NiS2 (space group R-3m) / rVV10 / volume 18.1 Å³/atom; vs observed: NiS2 (Pa-3): volume = 15.24 Å³/atom (135 K, diffraction)
Ag2SSe5Ta2 (space group Cm), under uniaxial strain of +1% in the [010] direction / DFT-r2SCAN / longest distance from S to its first shell of neighbours 2.692 Å / mean transverse strain -0.211 %
AlMo6Nb (space group P4/mmm) / DFT-PBEsol / reflectance at 589 nm 62.30 % / refractive index at 589 nm 3.657 / extinction coefficient at 589 nm 4.136 / refractive index at 193 nm 0.986 / extinction coefficient at 193 nm 2.843
Al2O7Ti2 (space group C2/c), under uniaxial strain of +0.75% in the [001] direction / DFT-HSE06 / calculated band gap 5.29 eV